Computed values

SrZn2O3 (space group Immm) was studied in r²SCAN, at 300 K with vibrations, where its vibrationally corrected r²SCAN volume at 300 K equals 12.50 Å³/atom.

Within r²SCAN, at 300 K with vibrations, Mg₂ZnN₂ (space group I4/mmm, No. 139) is found to have a vibrationally corrected r²SCAN volume at 300 K of 12.05 Å³/atom.

Zr₆FeGa₂ (space group P-62m, No. 189) was studied in r²SCAN, at 300 K with vibrations, where its vibrationally corrected r²SCAN volume at 300 K equals 20.11 Å³/atom.

Within r²SCAN, at 300 K with vibrations, MgSiF₆ (space group R-3, No. 148) is found to have a vibrationally corrected r²SCAN volume at 300 K of 11.56 Å³/atom.

Y₉Al₅S₂₁ (space group R3, No. 146) was studied in r²SCAN, at 300 K with vibrations, where its vibrationally corrected r²SCAN volume at 300 K equals 21.28 Å³/atom.

Within r²SCAN, at 300 K with vibrations, TiTa₃B₈ (space group P6/mmm, No. 191) is found to have a vibrationally corrected r²SCAN volume at 300 K of 9.06 Å³/atom.

MnCo₃B₄ (space group Pm, No. 6) was studied in r²SCAN, at 300 K with vibrations, where its vibrationally corrected r²SCAN volume at 300 K equals 7.93 Å³/atom.

Within r²SCAN, at 300 K with vibrations, Sc₃Te₄ (space group I4/mmm, No. 139) is found to have a vibrationally corrected r²SCAN volume at 300 K of 28.73 Å³/atom.

Within r²SCAN, at 300 K with vibrations, Ni₂SbTe (space group P-6m2, No. 187) is found to have a vibrationally corrected r²SCAN volume at 300 K of 17.96 Å³/atom.

Within r²SCAN+rVV10, at 300 K with vibrations, Ba₂CdTe₃ (space group Pnma, No. 62) is found to have a vibrationally corrected r²SCAN volume at 300 K of 37.95 Å³/atom. Measurements on it find a volume of 37.20 Å³/atom (293 K, diffraction).

Within r²SCAN, at 300 K with vibrations, Ag3ZnF6 (space group P21/c) is found to have a vibrationally corrected r²SCAN volume at 300 K of 13.76 Å³/atom.

ZrNbFe4 (space group F-43m) was studied in r²SCAN, at 300 K with vibrations, where its vibrationally corrected r²SCAN volume at 300 K equals 14.41 Å³/atom.